Formula & Symmetry & System & Functional & Remark & Result & observed \\
\hline
CoSiZr2 & Pmc2_1, orthorhombic & (010) slab, 10.6 Å film & optB88-vdW & doubtful: it includes the strain energy of another functional's geometry & surface energy σ 2.21 J/m² & - \\
F6NiRh & P312, trigonal & - & HSE12s & doubtful & theoretical width of the largest electronic gap close to EF 2.659 eV & - \\
CdHg2STe2 & Imm2, orthorhombic & - & Stillinger-Weber (force field) & - & GH 18.49 GPa; Young's modulus (Voigt–Reuss–Hill average) 49.10 GPa; νH 0.328; longitudinal sound velocity vl (polycrystalline) 3.154 km/s; transverse wave speed cT in a polycrystalline solid 1.597 km/s; Debye temperature from elastic constants 170.5 K & - \\
wurtzite-derived Mg2N3P & - & Se replacing N (next to 2 P), 1 in 18 & hybrid DFT (HSE06) & - & theoretical width of the largest electronic gap close to EF 2.887 eV; theoretical highest occupied to lowest unoccupied eigenvalue gap 1.051 eV; net μ_spin per cell 1 μB; maximum spin magnetic moment on a single atom 0.090 μB & undoped Mg2N3P (Cmc21): band gap = 5.3 eV (powder, N K-edge X-ray emission and absorption spectroscopy) \\
BaMg2Si2 & I4/mmm, tetragonal & (100) slab, 9.2 Å film & DFT (PBEsol) & - & surface energy σ 0.94 J/m² & - \\
AsPdSr & P6_3/mmc, hexagonal & Co replacing Pd, 1 in 8 & optB88-vdW & doubtful & average DOS within approximately ±0.4 eV of the Fermi level 0.550 states/eV per atom & - \\
Cd2HgSe2Te & P3m1, trigonal & (11-20) slab, 8.8 Å film & DFT (r2SCAN) & - & surface energy σ 0.24 J/m² & - \\
Mn3Si & Fm-3m, cubic & - & v2-sregTM & - & average DOS within approximately ±0.4 eV of the Fermi level 0.720 states/eV per atom; spin polarization near the Fermi level -26.38 %; maximum spin magnetic moment on a single atom 1.468 μB & ordered moment = 1.72 μB (DO3, for Mn, B site) \\
Ca3Cu4Sr & P3m1, trigonal & Ni replacing Cu (site 2 of 4), 1 in 16 & DFT (r2SCAN) & - & cell parameter a 4.156 Å; c lattice constant 14.78 Å; average distance from the dopant site to its 3 nearest neighbors 2.367 Å; relative change in volume per atom -0.470 % & - \\
TiZn & P4/mmm & - & PBEsol+DMFT & - & largest paramagnetic-state d-shell local moment at long times 0.447 μB; instantaneous d-shell moment (maximum over sites) 1.770 μB; quasiparticle mass enhancement 1/Z 1.488 & - \\
La2MnNi3Si4 & P-4m2, tetragonal & - & PBEsol+DMFT & - & largest paramagnetic-state d-shell local moment at long times 2.685 μB; instantaneous d-shell moment (maximum over sites) 3.090 μB & - \\
ThNAt & P4/nmm & sheet, 3 layers & r²SCAN+D3(BJ) & - & IP 5.80 eV & - \\